{"formula": "KBiCl₄", "case": "atomically thin sheet, constrained to the AgBiCl₄ lattice", "xc": "GGA-PBEsol", "ionization energy [eV]": 7.53}
{"formula": "sodium manganese dioxide (NaMnO₂)", "sg": "P1̄", "case": "under biaxial strain of -3.6% in the (001) plane", "xc": "r²SCAN", "largest spin moment on one atom [μB]": 3.600, "expt.": "unstrained NaMnO2 (P-1): ordered moment = 2.92 μB (for Mn, neutron powder diffraction)"}
{"formula": "Ti3V2Ge3", "sg": "P63/mcm", "case": "+1.6% uniaxial strain along [0001], other dimensions held", "xc": "GGA-PBE", "density of states within about 0.4 eV of the Fermi level [states/eV per atom]": 0.783, "energy relative to the unstrained cell [meV/atom]": 3.592, "uniaxial stress, positive in tension [GPa]": 4.795}
{"formula": "Pt3Ge", "sg": "Pm-3m", "case": "on the lattice of Pt3Sn", "xc": "r²SCAN", "elastic constant C44 [GPa]": 34.07, "Poisson's ratio (Hill average)": 0.399, "longitudinal speed of sound in a polycrystal [km/s]": 3.453, "transverse speed of sound in a polycrystal [km/s]": 1.417, "elastic Debye temperature [K]": 188.2}
{"formula": "Al₂TaNbO₈", "sg": "Pnc2", "case": "under biaxial strain of +1.5% in the (100) plane", "xc": "GGA-PBEsol", "volume [Å³/atom]": 10.2}
{"formula": "cubic lanthanum aluminate", "case": "under biaxial strain of +0.8% in the (001) plane", "xc": "HSE06@PBE", "theoretical band gap [eV]": 5.05, "expt.": "unstrained LaAlO3 (perovskite, R-3c): band gap = 5.6 eV"}
{"formula": "L10 CoNi", "sg": "P4/mmm", "case": "pressure: 15 GPa", "xc": "GGA-PBEsol", "lowest optical phonon at the zone centre (negative if imaginary) [cm⁻¹]": 227.2}
{"formula": "CaMnO3", "sg": "Pnma", "case": "spins alternating (001) planes", "xc": "r²SCAN", "remark": "doubtful", "theoretical smallest direct gap [eV]": 1.084, "expt.": "CaMnO3 (Pnma): optical gap = 1.55 eV (at room temperature, from the onset of optical conductivity)"}
{"formula": "Nb₃As", "sg": "Pm3̄n", "case": "applied [001]–[110] shear of +2.25%", "xc": "GGA-PBEsol", "remark": "doubtful", "density of states within about 0.2 eV of the Fermi level [states/eV per atom]": 0.457}
{"formula": "Zn₄SSe₂Te", "sg": "P3m1", "case": "under biaxial strain of +1.6% in the (0001) plane", "xc": "GLLB-SC", "hole mass (harmonic mean over directions) [m_e]": 0.310}
{"formula": "TiCl2", "sg": "Fm-3m", "xc": "PET-OMat-S (machine-learned potential)", "volume [Å³/atom]": 20.5}
{"formula": "Pb₂BiTaO₆", "sg": "R3̄", "xc": "GW (G₀W₀@PBE)", "theoretical smallest direct gap [eV]": 2.319}